r2SCAN gives Ni1 Ru1 Si1 [P4/nmm] a mean atomic volume of 12.2 Å³ per atom.

r2SCAN gives In5 S1 Sb3 [P63/mcm] a mean atomic volume of 26.9 Å³ per atom.

PBEsol gives Ag1 Cu12 Ge2 Ni1 [Imm2] (-1.2% biaxial strain parallel to (001)) a mean atomic volume of 11.9 Å³ per atom.

PBEsol gives In1 Sc2 Zn5 [Amm2] a mean atomic volume of 16.8 Å³ per atom.

r2SCAN predicts that As1 Au1 F6 [Fm-3m] has a mean atomic volume of 18.6 Å³ per atom.

In the lab, Y2O3 (Ia-3) at ambient pressure shows a volume of 14.87 Å³/atom (diffraction). HSE06 predicts that Gd2S3-type yttrium sesquioxide (7.5 GPa) has a mean atomic volume of 12.2 Å³ per atom.

GAM gives K5PtAuO2 [P4/mmm] a mean atomic volume of 30.4 Å³ per atom.

LDA predicts that Y3Ga2SnGe [Cm] has a mean atomic volume of 22.1 Å³ per atom.

LDA predicts that ZnY2GeN4 [I-42m] has a mean atomic volume of 14.1 Å³ per atom.

HSE06 predicts that Al3 As1 Ga2 Sb4 [Cm] (uniaxial [010] strain of +1%) has a mean atomic volume of 28.0 Å³ per atom.

PET-OMat-S (machine-learned potential) gives SBN50 [P2/m] (-2.4% biaxial strain parallel to (100)) a mean atomic volume of 14.0 Å³ per atom.

HSE06 gives Br3 Pb1 Tl1 [Pnma] a mean atomic volume of 35.0 Å³ per atom.